{"formula": "BaCa6(10-10) surface", "sg": "R-3, no. 148", "case": "9.5 Å thick film", "xc": "vdW-DF2", "density of states N(E) averaged over approximately EF ± 0.2 eV [states/eV per atom]": 1.195}
{"formula": "Li3CeBiAs", "sg": "C2/m, no. 12", "xc": "DFT-PBEsol", "largest atomic spin magnetic moment [μB]": 0.869, "E_mix (ref. Li3CeAs2 and Li3CeBi2, both P-3m1) [meV per atom]": 18.75}
{"formula": "BiNbO4", "sg": "P-1, no. 2", "case": "Zn substituting for Bi (6-fold site), 1 out of 4", "xc": "DFT-r2SCAN", "ΔE_sub [eV]": 1.43}
{"formula": "PdAuSn6Sb2", "case": "thin (100)-oriented layer, roughly 12 angstroms thick, using the ordered phase's crystallographic axes, outermost tin atoms replaced by indium", "xc": "DFT-HSE06", "remark": "doubtful: the cells may differ in a second way, such as a distortion that only some of them made, so their differences needn't come from the stated change", "density of states N(E) averaged over approximately EF ± 0.2 eV [states/eV per atom]": 0.344}
{"formula": "Ba2Mg3AlGe4", "sg": "P-4m2, no. 115", "case": "neutral Ba interstitial, 30-site supercell", "xc": "DFT-r2SCAN", "density of states N(E) averaged over approximately EF ± 0.4 eV [states/eV per atom]": 0.195}
{"formula": "HfIn2", "case": "thin (010)-oriented layer, ~14 Å thick, outermost In replaced by Cd", "xc": "DFT-PBEsol", "average nearest-neighbour interatomic distance [Å]": 2.986, "height difference Δz between the highest and lowest atoms [Å]": 11.66, "nearest-neighbour separation between a substitutional atom and the host film [Å]": 3.115}
{"formula": "Ru2NiCu5", "sg": "P3m1", "case": "(11-20) surface, 5.1 Å film", "xc": "DFT-r2SCAN", "density of states N(E) averaged over approximately EF ± 0.2 eV [states/eV per atom]": 0.893}
{"formula": "HfPt2Au(110) surface", "sg": "P4/mmm, no. 123", "case": "4.9 Å thick film", "xc": "DFT-PBEsol", "remark": "doubtful", "density of states N(E) averaged over approximately EF ± 0.2 eV [states/eV per atom]": 0.372}
{"formula": "titanite-type CaGe2O5", "sg": "C2/c", "xc": "LC-ωPBE", "theoretical largest gap near EF [eV]": 10.30, "theoretical occupied-unoccupied gap [eV]": 10.30}
{"formula": "Pd4AuIn(100) surface", "sg": "C2/m, no. 12", "case": "4.2 Å thick film", "xc": "DFT-r2SCAN", "average nearest-neighbour interatomic distance [Å]": 2.693, "slab thickness between the outermost nuclei [Å]": 2.651, "shortest interatomic distance [Å]": 2.651}
{"formula": "Sr2CuWO6", "sg": "I4/m", "case": "(100) surface, 5.4 Å film", "xc": "DFT (LDA)", "total magnetic moment per atom [μB per atom]": 0.10}
{"formula": "TaMo6", "sg": "R-3, no. 148", "xc": "WC", "density of states N(E) averaged over approximately EF ± 0.2 eV [states/eV per atom]": 0.526}
{"formula": "orthorhombic NiGe(100) surface", "case": "10.6 Å thick film", "xc": "DFT-r2SCAN", "work function [eV]": 4.75}
{"formula": "BaNiGe", "sg": "Pnma", "case": "(010) surface, 4.2 Å film", "xc": "DFT-r2SCAN", "ionization potential [eV]": 2.55}
{"formula": "Ni2Pt2TiSi3", "sg": "P2, no. 3", "xc": "PET-OMat-S (machine-learned potential)", "ω_max(Γ) of the simulation cell [cm^-1]": 358.3}
{"formula": "TlHClBr", "sg": "Cm", "xc": "DFT-PBEsol", "bulk modulus [GPa]": 11}
{"formula": "CoAg4Al3", "sg": "R3m", "case": "neutral Co vacancy, 32-atom cell", "xc": "DFT-r2SCAN", "density of states N(E) averaged over approximately EF ± 0.4 eV [states/eV per atom]": 0.346, "electron spin polarization in an energy window around EF [%]": -2.80, "M_tot per cell [μB]": 1.815, "largest atomic spin magnetic moment [μB]": 0.606}
{"formula": "Ta4Ru", "sg": "I4/m", "case": "(110) surface, 5.1 Å film", "xc": "DFT-r2SCAN", "surface formation energy [J/m²]": 3.40}
{"formula": "CuCdAlTe3(010) surface", "sg": "Cm, no. 8", "case": "8.7 Å thick film", "xc": "DFT-PBEsol", "surface formation energy [J/m²]": 0.33}
{"formula": "TiWO5(010) surface", "sg": "Cm, no. 8", "case": "3.8 Å thick film", "xc": "DFT-HSE06", "E_vac − E_CBM [eV]": 3.61}
{"formula": "SrP2", "sg": "P21/c, no. 14", "case": "As substituting for P (site 2 of 3), 1 out of 24", "xc": "DFT-r2SCAN", "a [Å]": 6.161, "b [Å]": 11.96, "length of lattice vector c [Å]": 7.520, "average bond length at the dopant site (2 nearest neighbors) [Å]": 2.350, "change in average atomic volume [%]": 0.434}
{"formula": "CaPtPdIn", "sg": "F-43m, no. 216", "case": "Hf substituting for Ca, 1 out of 8", "xc": "DFT-r2SCAN", "density of states N(E) averaged over approximately EF ± 0.4 eV [states/eV per atom]": 0.439}
{"formula": "LiSnAs(10-11) surface", "sg": "R-3m, no. 166", "case": "3.6 Å thick film", "xc": "DFT (LDA)", "remark": "doubtful: it includes the strain energy of another functional's geometry", "surface formation energy [J/m²]": 0.62}
{"formula": "Bi2Te2S", "sg": "C2/m, no. 12", "measured": "Bi2Te2S (R-3m): volume 32.29 Å³/atom (diffraction)", "xc": "rev-vdW-DF2", "atomic volume [A^3/atom]": 31.7}